## RbAgO (I4/mmm)
HSE06@PBE results
calculated minimum direct band gap: 3.023 eV

## CdZnSi2S6 (R3)
DFT-PBE results
remark: doubtful: it includes the strain energy of another functional's geometry
ΔE_f: -0.49 eV atom⁻¹

## ordered Sc0.5Al0.5N (C2/m)
DFT (LDA) results
calculated minimum direct band gap: 1.604 eV

## Li2MnSnS4 (I-42m)
DFT-PBEsol results
remark: doubtful
CBM effective mass: 0.78 m0

## Au4InAgSn6 (P3m1)
DFT-PBE results
remark: doubtful: it includes the strain energy of another functional's geometry
ΔE_f: -0.07 eV atom⁻¹

## WMoS2Te2 (P3m1), +4.5% biaxial strain in the (0001) plane, other dimensions held
rev-vdW-DF2 results
remark: doubtful: the gap is so narrow that the bands may be crossed or inverted
calculated E_gap: 0.09 eV

## RuAsP (Pmn2_1), uniaxial [001] strain of -2.25%
DFT-PBEsol results
remark: without LO-TO splitting
ω_max(Γ): 472 cm-1

## CuIn2 (Amm2)
DFT-PBEsol results
lattice parameter a: 4.214 angstrom
b lattice parameter: 3.061 angstrom
c-axis lattice parameter: 19.96 angstrom
crystallographic density D_x: 7.563 g/cm^3
average nearest-neighbor distance ⟨d_NN⟩: 2.740 angstrom
minimum first-shell distance around In: 2.611 angstrom

## MoNbN2 (P4/mmm)
RPBE results
mean atomic volume: 10.7 Å³/atom

## HfPtS4 (P2/m), +0.75% biaxial strain in the (100) plane
PBE+D3(BJ) results
elastic strain energy: 0.891 meV/atom
average in-plane stress (σ_xx + σ_yy)/2 (tensile > 0): 1.080 GPa

## CoPtGeSi (Pmn2_1)
DFT (LDA) results
N(E) within ~0.2 eV of E_F: 0.212 states/eV per atom

## D023 zirconium trialuminide
rSCAN results
mean atomic volume: 17.2 Å³/atom
measured: volume 17.26 Å³/atom (diffraction)